First-principles data

Calculations on alpha-NaAlO2 with r²SCAN yield a magnetic moment per atom of 0.0 μB/atom. Calculations on CsZnPSe4 in I222, no. 23 with HSE yield a theoretical E_g (direct) of 2.86 eV. With r²SCAN+rVV10, we obtain for K4In13Bi10 in I-43m, no. 217 a magnetic moment per atom of 0.0 μB/atom. With r²SCAN, we obtain for CaAgSn in Pnma, no. 62 an E_form of -0.5 eV/atom. With r²SCAN, we obtain for GaRhO3 in P63/mmc, no. 194 a D_calc of 6.98 g/cm³, an energy above the convex hull of competing phases of 17 meV/atom and an E_coh per atom of 4.83 eV/atom. Calculations on Li2AgAu in Fm-3m with r²SCAN yield a r2SCAN square-wire resistivity ρ (w = 8 nm, T = 300 K) of 19.2 μΩ-cm. With r²SCAN, we obtain for CaLuO(BO3) in P21/m, no. 11 a D_calc of 5.43 g/cm³, an energy above the convex hull of competing phases of 74 meV/atom and an E_coh per atom of 6.72 eV/atom. Calculations on GaSn2Br5 in Pbcn, no. 60 with r²SCAN+rVV10 with independent particles and HSE06's gap, where absorption reaches 1 per μm (remark: by direct transitions alone, 0.27 eV above the indirect gap) yield a threshold energy hν for an absorption coefficient of 1 per micron of 3.20 eV. With r²SCAN+rVV10, for the best-conducting or the mean polarisation, we obtain for Li2Ti2CO2 in R-3m, no. 166 a lowest plasmon energy for the most conductive or the average polarisation of 6.49 eV. Calculations on K2ZnI4 in P21, no. 4 with r²SCAN yield an E_form of -1.3 eV/atom. With GGA-PBEsol, we obtain for Ca2ThS3 in P-3m1, no. 164 a theoretical band gap of 0.0 eV. Experiment gives Cu3NbSe4 (P-43m) a band gap of 2.14 eV (powder, optical absorption). With HSE, we obtain for sulvanite Cu3NbSe4 a theoretical band gap of 2.3 eV. Calculations on BaCu2Si in R-3m (wavelength: 555, thickness: 10) with PBEsol, for the best-conducting or the mean polarisation (remark: above a zero of ε1 at 3.08 eV that is too damped to count) yield a lowest plasmon energy for the most conductive or the average polarisation of 10.65 eV. Calculations on YZrPS in R3m, no. 160 with a learned potential, which relaxed it where DFT didn't yield a MLIP equilibrium volume V_0 of 19.53 Å^3/atom, a formation energy ΔE_f predicted by a machine-learned interatomic potential (MLIP) for its own relaxed structure of -1.845 eV/atom and an energy above hull (E_hull) from relaxation with only a machine learning interatomic potential of 82 meV/atom. Calculations on RbNaNb2O6 in P4mm with G0W0 from r²SCAN yield a minimum direct gap from r²SCAN-based G₀W₀ of 4.36 eV and a G₀W₀/r²SCAN gap difference E_g(direct) − E_g(fundamental) of 1.01 eV. With r²SCAN+rVV10, we obtain for Li2VOF5 in Imm2, no. 44 a V/N of 13 Å^3/atom. With r²SCAN, we obtain for VIrGe in Pnma, no. 62 a largest local moment of 1.92 μ_B, a saturation magnetic polarisation J_s of 0.00 T, a spin polarization ratio at the Fermi energy (absolute value) of 0.0 % and a ferromagnetic stabilization energy relative to the lowest competing magnetic order of -105 meV per magnetic atom. Calculations on AcSbTe in I4/mmm, no. 139 with r²SCAN, from the optical spectrum yield a Drude plasma frequency of 4.58 eV. Calculations on Li4TiSiO6 in Cm, no. 8 with HSE yield a theoretical band gap of 5.9 eV. Calculations on SrBeO2 in Cmce, no. 64 with r²SCAN yield a V/N of 11 Å^3/atom. With r²SCAN, we obtain for Ac3Te4 in I-43d, no. 220 a D_calc of 7.90 g/cm³, an energy above the convex hull of competing phases of 13 meV/atom, an E_coh per atom of 4.67 eV/atom and a Fermi-level density of states of 0.87 per eV per atom. Calculations on NaTlBi2Se4 in R-3m, no. 166 with r²SCAN yield a static ε_r of 62. With r²SCAN, we obtain for MnCoNiGe in F-43m, no. 216 a D_calc of 8.43 g/cm³, an E_coh per atom of 4.41 eV/atom and a Fermi-level density of states of 0.25 per eV per atom. With PBEsol, harmonic, we obtain for TlAgBe2Te4 in I-4, no. 82 a lowest non-acoustic phonon frequency at Γ using the PBEsol functional (negative values denote imaginary modes) of 41 cm-1, an ω_max(Γ) (PBEsol, no NAC) of 468 cm-1, a PBEsol-calculated frequency of the lowest-lying cell-doubling phonon (negative for an unstable mode) of 34 cm-1, a most negative phonon frequency (PBEsol, 0 if no imaginary modes) of 0 cm-1, a highest lattice vibrational frequency ν_max at the PBEsol level of 471 cm-1 and a PBEsol mean phonon frequency ⟨ω⟩ of 180 cm-1.